According to DFT (PBEsol), orthorhombic TiTaSi₂ (Pmm2) has a volume of 14.9 Å³/atom.
According to DFT (PBEsol), vacancy-ordered double perovskite Cs₂PdI₆ has a volume of 38.8 Å³/atom.
At the r2SCAN meta-GGA level, monoclinic RbNa₇Fe₂O₆ (C2/m) shows a magnetization M of 0.50 Bohr magnetons per atom.
As measured, LiCl (Fm-3m) has a volume of 17.00 Å³/atom (diffraction). At the DFT (PBE) level, rock salt lithium chloride shows a volume of 17.2 Å³/atom.
According to DFT-LDA, NaBaZrTaO6 (F-43m) has an E_f of -3.33 eV per atom.
According to DFT (PBEsol), an isolated sheet of SnBiSbTe₄ (+1.5% in-plane biaxial strain) has an IP of 5.13 eV.
At the GLLB-SC level, monoclinic PbGe₃Se₄ (Pm) (-1.5% biaxial strain parallel to (001)) shows an electron band mass of 0.26 mₑ.
At the DFT (PBEsol) level, KNbO3 (Amm2) (started as Pm) shows a structural energy difference relative to the P4mm form of -2.01 meV per atom.